Calculated properties

According to rVV10, ScHBrI in P63mc has a lowest optical-branch frequency at the BZ center (negative for an imaginary mode) of 17.84 1/cm.

At the PET-OMat-S (machine-learned potential) level, Pt₂ZrSr in P4/mmm, #123 shows a lowest optical-branch frequency at the BZ center (negative for an imaginary mode) of 68.86 1/cm.

According to PET-MAD-S 1.6 (machine-learned potential), L12 Co₃Ta in Pm3̄m, #221 (+1.5% (001) biaxial strain) has a lowest optical-branch frequency at the BZ center (negative for an imaginary mode) of 168.3 1/cm.

Experiment gives GeO2 (P42/mnm) an electronic permittivity of 4.1 (in the basal plane). Experiment gives GeO2 (amorphous) a refractive index of 1.607 (at 589 nm). Experiment gives GeO2 (hexagonal, P3121) a size of the birefringence of 0.04. At the r2SCAN level, alpha-cristobalite GeO₂ shows a lowest optical-branch frequency at the BZ center (negative for an imaginary mode) of 71.50 1/cm, an average high-frequency dielectric constant of 2.777, a directionally averaged long-wavelength refractive index of 1.666 and an extraordinary minus ordinary refractive index of -0.005.

According to SevenNet-l3i5+D3(BJ) (machine-learned potential), Na3LiO2 in P-4m2 has a lowest optical-branch frequency at the BZ center (negative for an imaginary mode) of 59.29 1/cm.

At the PBEsol level, InNb₆Mo in Pm3̄, #200 shows a lowest optical-branch frequency at the BZ center (negative for an imaginary mode) of 109.9 1/cm, an electron-phonon coupling strength λ of 0.469 and an electron MFP at 300 K of 3.356 nm.

According to r2SCAN, GaSn₂La₃ in P3̄m1, #164 has a lowest optical-branch frequency at the BZ center (negative for an imaginary mode) of 41.89 1/cm.

At the PBEsol level, Ba3As2P4N8O6 in P-1 (+2.4% uniaxial strain along [001]) shows a lowest optical-branch frequency at the BZ center (negative for an imaginary mode) of 52.15 1/cm, an average high-frequency dielectric constant of 4.032 and a directionally averaged long-wavelength refractive index of 2.008.